Simulation summary

We ran HSE06 on K4SiGeAs4 (I222) and found that its volume per atom is 30.5 Å³/atom.
We ran r2SCAN on monoclinic ZrHfMgCaN4 (P2/m, monoclinic) and found that its volume per atom is 12.3 Å³/atom.
When cubic cadmium polonide (CdPo) (F-43m, cubic) is calculated with r²SCANh, the volume per atom is 37.9 Å³/atom. Experimentally, CdPo (F-43m) has a volume of 37.01 Å³/atom (diffraction).
We ran HSE06 on trigonal CrAg2O2 (P-3m1, trigonal) and found that its volume per atom is 13.2 Å³/atom.
We ran r2SCAN on monoclinic sodium dititanate (Na2Ti2O5) (C2/m, monoclinic) and found that its volume per atom is 13.5 Å³/atom.
When orthorhombic silica (SiO2) (Pna21, orthorhombic) is calculated with HSE06 (remark: doubtful: two programs disagree under PBEsol), the volume per atom is 15.3 Å³/atom. Experimentally, SiO2 (P3221) has a volume of 12.56 Å³/atom (diffraction).
When cubic GaCuC4N4 (P-43m, cubic) is calculated with PET-OMAD-S (machine-learned potential), the volume per atom is 19.4 Å³/atom.
When WAgGa (P4/nmm) is calculated with HSE12, the volume per atom is 16.2 Å³/atom.
When cubic Cu2LiSi (Fm-3m, cubic) (20 GPa) is calculated with r2SCAN, the volume per atom is 10.2 Å³/atom. When Cu2LiSi (Fm-3m) at ambient pressure is measured, the volume is 12.04 Å³/atom (diffraction).
We ran PBEsol on monoclinic HfBaAs2O8 (C2/m, monoclinic) (4 GPa) and found that its volume per atom is 14.5 Å³/atom.
When phi-AgIn2 (I4/mcm) is calculated with r²SCAN+D4+SOC, the volume per atom is 22.1 Å³/atom. As measured, it has a volume of 22.17 Å³/atom (diffraction).
When MgZnCd2Te2Se2 (Cm) is calculated with r2SCAN, the volume per atom is 29.8 Å³/atom.
We ran HSEsol on TiIrRhPt (Pmmm) and found that its volume per atom is 13.9 Å³/atom.
We ran vdW-DF2 on B19 IrW (-0.75% (010) biaxial strain) and found that its volume per atom is 16.1 Å³/atom. As measured, unstrained IrW (Pmma) has a volume of 14.78 Å³/atom (diffraction).
We ran r2SCAN on tetragonal Cs4OBrI (I4mm, tetragonal) and found that its volume per atom is 45.4 Å³/atom.
We ran PET-OMAD-S (machine-learned potential) on hexagonal ZnCdSe2 (P63mc, hexagonal) and found that its volume per atom is 25.2 Å³/atom.
When tetragonal Ag2RbKSe2 (P4mm, tetragonal) is calculated with PBEsol, the volume per atom is 26.2 Å³/atom.
When orthorhombic PtPd2Cs2Se4 (Fmmm, orthorhombic) is calculated with MACE-MPA-0 (machine-learned potential), the volume per atom is 30.6 Å³/atom.
When tetragonal Pd2NbZr3 (P4/mmm, tetragonal) is calculated with r²SCAN-L, the volume per atom is 19.3 Å³/atom.
When orthorhombic Ru2WNbTa2 (Cmmm, orthorhombic) (10 GPa) is calculated with PBEsol, the volume per atom is 15.3 Å³/atom.
We ran SCAN+rVV10 on hcp gold and found that its volume per atom is 17.0 Å³/atom. When it is measured, the volume is 17.77 Å³/atom (diffraction).
We ran PBEsol on orthorhombic Cd3BeTe4 (Pmm2, orthorhombic) and found that its volume per atom is 30.7 Å³/atom.
When Rb2CuAgZn2Se4 (C2/m) (-0.8% uniaxial strain along [100]) is calculated with PBEsol, the volume per atom is 25.8 Å³/atom.
When rhombohedral Sn3S3Se2Te (R3, rhombohedral) is calculated with PET-OMAD-S+D3(BJ) (machine-learned potential) (remark: doubtful: it relaxed to a cell whose proportions differ from the given one's by over 8%), the volume per atom is 23.0 Å³/atom.